DFT results

half-Heusler LiGaSi
functional: DFT-PBEsol
V/N: 17.0 Å³ per atom
expt.: volume 18.83 Å³/atom (diffraction)

CaGe2 (I4/mmm)
functional: DFT-PBEsol
V/N: 23.5 Å³ per atom

pyrite-type RhSe2 (Pa-3, no. 205)
functional: PET-OMAD-S (machine-learned potential)
V/N: 17.9 Å³ per atom
expt.: volume 17.84 Å³/atom (diffraction)

Ca2 O1 Se1 (P4/mmm, no. 123)
functional: PET-OMAD-S (machine-learned potential)
V/N: 20.1 Å³ per atom

Ge1 Si1 W1 (I4mm, no. 107)
functional: rSCAN
V/N: 14.2 Å³ per atom

C1 V1 Zr1 (R3m, no. 160)
functional: DFT-PBEsol
V/N: 13.5 Å³ per atom

Pt
functional: DFT (r2SCAN)
V/N: 15.3 Å³ per atom
expt.: volume 15.08 Å³/atom (diffraction)

delta-TiH2 (Fm-3m, no. 225), +2% biaxial strain in the (001) plane
functional: DFT-PBE
V/N: 7.2 Å³ per atom
expt.: unstrained TiH2 (Fm-3m): volume 7.42 Å³/atom (diffraction)

NbIr (P4/mmm)
functional: PET-OMAD-S (machine-learned potential)
V/N: 15.6 Å³ per atom
expt.: volume 15.66 Å³/atom (diffraction)

In1 N3 Sc2 (I4/mmm, no. 139), +1.2% uniaxial strain along [001]
functional: DFT-PBEsol
V/N: 11.7 Å³ per atom

B2 MgAu (Pm-3m), -2.4% uniaxial strain along [001]
functional: DFT-PBEsol
V/N: 17.3 Å³ per atom
expt.: unstrained MgAu (Pm-3m): volume 17.48 Å³/atom (diffraction)

Ge1 N2 Zn1 (R-3m, no. 166), +1% biaxial strain in the (0001) plane
functional: PBE+U
V/N: 9.8 Å³ per atom
expt.: unstrained Ge1 N2 Zn1 (Pna21): volume 11.40 Å³/atom (diffraction)